First-principles data

MACE-MPA-0+D3(BJ) (machine-learned potential) predicts that triclinic C₅H₉NSe₃S [#1] has a volume of 14.1 Å³ per atom.

PBEsol+SOC gives tetragonal Al₃Mo₂Cu [#123] (biaxial ε∥ = +2%, (001) plane) a density of states within about 0.2 eV of the Fermi level of 0.563 states/eV per atom, an energy relative to the unstrained cell of 8.898 meV/atom and a mean in-plane stress, positive in tension of 4.756 GPa.

GGA-PBEsol predicts that orthorhombic Na₂SeO₄ (sodium selenate) [#63] (uniaxial [010] strain of +0.75%) has a hole mass (harmonic mean over directions) of 3.253 m_e, an energy relative to the unstrained cell of 0.087 meV/atom and a uniaxial stress, positive in tension of 0.465 GPa.

PET-OMat-S (machine-learned potential) gives orthorhombic MoRu₃ [#25] (uniaxial [010] strain of -1%) an energy relative to the unstrained cell of 1.775 meV/atom and a uniaxial stress, positive in tension of -4.008 GPa.

GGA-PBEsol predicts that monoclinic KH₂PO₃S [#8] (+3% equibiaxial strain in (001), other strain components zero) has an energy relative to the unstrained cell of 5.071 meV/atom and a mean in-plane stress, positive in tension of 2.122 GPa.

r²SCAN predicts that Ti2CuAl [Pmmm] has a lattice constant a of 2.870 Å, a lattice constant b of 3.942 Å, a lattice constant c of 10.61 Å, a density of 5.153 g/cm³, a mean distance to the nearest neighbour of 2.587 Å and a shortest distance from Ti to its first shell of neighbours of 2.512 Å.

PBE+U predicts that rhombohedral Gd₆Pd₇Cd [#148] has a lattice constant a of 13.45 Å and a lattice constant c of 5.931 Å.

vdW-DF2 predicts that tetragonal GeCO₄ [#82] has a lowest optical phonon at the zone centre (negative if imaginary) of 192.5 cm⁻¹.

GW (G0W0@r2SCAN) gives monoclinic GeH₃BCl₅NSi [#11] (pressurized to 1 GPa) a calculated band gap of 7.57 eV.

GGA-PBEsol gives rhombohedral Cm₃CdO₄ [#166] a lattice constant a of 6.907 Å, a lattice constant c of 8.554 Å, a density of 12.94 g/cm³ and a mean distance to the nearest neighbour of 2.451 Å.

r²SCAN predicts that Hg2SSe [R3m] (R3m order with 25% unlike pairs) has a lattice constant a of 4.287 Å, a lattice constant c of 42.07 Å, a density of 7.623 g/cm³ and a mean distance to the nearest neighbour of 2.608 Å.

DFT-LDA gives NiAs-type IrSn [P63/mmc] (at 12 GPa) a volume of 17.7 Å³ per atom. Measurements on IrSn (P63/mmc) at ambient pressure find a volume of 19.05 Å³/atom (diffraction).

SevenNet-0 (machine-learned potential) predicts that monoclinic CoCu₁₁ [#12] (biaxial ε∥ = +1.5%, (010) plane) has an energy relative to the unstrained cell of 2.962 meV/atom and a mean in-plane stress, positive in tension of 2.704 GPa.

GGA-PBEsol gives SnGe4Se3Te2 [I4mm] (+2% biaxial strain in the (110) plane, other dimensions held) (remark: doubtful: the gap is so narrow that the bands may be inverted) a hole mass (harmonic mean over directions) of 0.155 m_e.

DFT-LDA predicts that trigonal Au₇Zn₂ [#162] (remark: doubtful: it includes the strain energy of another functional's geometry) has a formation energy of -0.06 eV per atom.

HSE06+BSE predicts that Mg2SiO4 [P-3m1] (-2.4% biaxial strain in the (0001) plane) has a binding energy of the lowest direct exciton of 0.756 eV and a refractive index at 589 nm with excitons of 1.719. In the lab, unstrained Mg2SiO4 (forsterite) shows a refractive index of 1.67 (at 589 nm, single value for birefringent crystal).

PET-OMat-S (machine-learned potential) gives tetragonal Fe₄CoMn₃ [#123] a bulk modulus of 102 GPa.

optB86b-vdW predicts that rhombohedral Sc₄PdPt₂Ga [#166] (uniaxial [0001] strain of +1.5%) has a density of states within about 0.2 eV of the Fermi level of 0.607 states/eV per atom.

r²SCAN gives Na2O8IBr [I-4m2] a volume of 15.5 Å³ per atom.

DD-r2SCANH predicts that MgHgZn4Te6 [P3m1] has a calculated band gap of 1.46 eV.

HSE12s gives L12 LaSn3 [Pm-3m] a density of states within about 0.2 eV of the Fermi level of 0.490 states/eV per atom and a mean Fermi velocity of 6.786 10⁵ m/s.

r²SCAN gives cubic SrTiIrGa [#216] a hole mass (harmonic mean over directions) of 0.486 m_e.

HSE06+D3(BJ) predicts that monoclinic LiH₄PCO₃ [#14] (uniaxial [010] strain of -2.4%) has a volume of 9.5 Å³ per atom. As measured, unstrained LiH4PCO3 (P21/c) has a volume of 9.95 Å³/atom (85 K, diffraction).

HSE gives CaK2Se2 [P-3m1] (+1.6% biaxial strain in the (10-10) plane) a calculated band gap of 2.85 eV.